formula, symmetry, system, lab value, functional, result
tetragonal Sr3PtO4, I4/mmm, -, -, PBEsol, calculated Eg (direct) 2.324 eV
cubic MgScIrSn, F-43m, -, -, PBEsol0, calculated Eg (direct) 2.087 eV
rhombohedral TlVF6, R-3m, -, -, LDA, calculated Eg (direct) 1.402 eV
rhombohedral In3GaSe2S2, R3m, "(0001) biaxial strain, ε = +1%", -, HSE06+D3(BJ), "calculated Eg (direct) 1.284 eV; strain energy 1.709 meV/atom; average in-plane normal stress (+ tensile, − compressive) 1.038 GPa"
InAl2P2Sb, Imm2, on the lattice of InAl2P2As, -, MN15-L, calculated Eg (direct) 0.197 eV
double perovskite Cs2NaScBr6, Fm-3m, -, -, HSE06, calculated Eg (direct) 4.594 eV
orthorhombic K3RbI4, Cmmm, -, -, HSE06, calculated Eg (direct) 4.995 eV
ZnAl4Sb4S, R3m, +1.12% shear strain between [0001] and [1-100], -, LDA, calculated Eg (direct) 0.286 eV
orthorhombic Zn5S2Se3, Imm2, -2.4% strain applied along the [010] axis, "ZnS0.4Se0.6 (alloy, F-43m): band gap = 2.83 eV (film, optical transmittance)", OFR2, calculated Eg (direct) 1.661 eV
zinc-blende SiGe, F-43m, +1.5% strain applied along the [110] axis, -, GFN1-xTB (tight binding), calculated Eg (direct) 1.773 eV
hexagonal CrSi2, -, "(0001) biaxial strain, ε = -2%", unstrained CrSi2 (P6222): smallest direct gap = 0.67 eV (optical absorption), DD-r2SCANH, calculated Eg (direct) 1.167 eV
RbCsNa2SeS, Imm2, -, -, vdW-DF2, calculated Eg (direct) 1.948 eV
ZrSnS4, I-4, -, -, GW (G₀W₀@HSE06), calculated Eg (direct) 3.299 eV
monoclinic Sc2InYN4, Cm, -, -, GW (G₀W₀@HSE06), calculated Eg (direct) 2.578 eV
monoclinic AlPO4, P21, -, -, optB88-vdW, calculated Eg (direct) 5.448 eV
tetragonal K2CdSnO4, I-4, -, -, r2SCAN, calculated Eg (direct) 2.187 eV